When Pb$_2$CdH$_6$ in I4/mmm is calculated with DFT (LDA), the atomic volume is 12 Å³ per atom.

We ran MACE-MPA-0 (machine-learned potential) on TiPt$_2$NiSi$_4$ in Pm and found that its atomic volume is 15 Å³ per atom.

When ScPb$_2$NbO$_6$ in P4/mmm is calculated with DFT-PBEsol, the atomic volume is 13 Å³ per atom.

We ran DFT-PBE on CdHgSeTe in Pmm2 (-2% biaxial strain in the (001) plane) and found that its atomic volume is 33 Å³ per atom.

We ran DFT-PBE on BaSrTi2O6 in I4mm and found that its atomic volume is 13 Å³ per atom.

When TaTi$_3$Si$_2$Ge$_2$ in Pmmm is calculated with PET-MAD-S 1.6 (machine-learned potential), the atomic volume is 15 Å³ per atom.

When CuP$_2$ in P2$_1$/c is calculated with DFT-PBE, the atomic volume is 16 Å³ per atom. Experimentally, it has a volume of 16.14 Å³/atom (diffraction).

When ordered W$_{0.75}$Mo$_{0.25}$S$_{0.5}$Se$_{1.5}$ in P3m1 (+1.6% biaxial strain parallel to (0001)) is calculated with GFN1-xTB (tight binding), the atomic volume is 19 Å³ per atom.